Calculated properties

Ba16 Be1 I48 Mn7 (P-1) by r²SCAN+U+rVV10 → B0 21 GPa
Ni1 Si2 (Fm-3m), compare: elements by DFT-LDA → DFT-LDA atomic volume 12.75 Å³ per atom, energy of formation ΔEf (DFT-LDA) -0.468 eV/atom; vs measured: volume = 13.17 Å³/atom (diffraction), formation enthalpy = -87.7 kJ/mol (thermochemical value of Oelsen and Samson-Himmelstjerna)
Na2Ti2Sb2O (I4/mmm), (001) surface by r2SCAN meta-GGA → surface energy γ 0.24 J/m²
O7 Si2 Ti2 (C2/m) by r²SCAN+U → OH adsorption free energy -0.29 eV, overpotential for water oxidation to O₂ 1.40 V, Gibbs free energy change for converting adsorbed OH to adsorbed O 0.66 eV
Y2CdIn (Fm-3m), (321) surface by r2SCAN meta-GGA → surface energy γ 1.12 J/m²
Gd3 Mg1 N1 (Pm-3m) by r²SCAN+rVV10 → mass per unit volume 7.15 g/cm^3, ΔE vs. competing phases 14 meV per atom, cohesive energy 4.66 eV/atom, total DOS at the Fermi energy 0.71 per eV per atom
Ba2 O6 Te1 Zn1(3 1 1) surface (Fm-3m) by r2SCAN meta-GGA → surface energy γ 1.18 J/m²
Bi1 Cu1 Te2 (P3m1) by r2SCAN meta-GGA → electronic contribution to the dielectric constant from r2SCAN 26.71